DFT results

crystal	symmetry	functional	result	lab value
V6O7F5	C2, monoclinic	PET-OMat-S (machine-learned potential)	volume 11.4 Å³ per atom	-
TaPb2FeO6	C2/m, monoclinic	DFT-PBEsol	largest spin moment on one atom 3.960 μB	TaPb2FeO6 (alloy, R3m): ordered moment = 3.08 μB (for Fe, 10 K, neutron powder diffraction)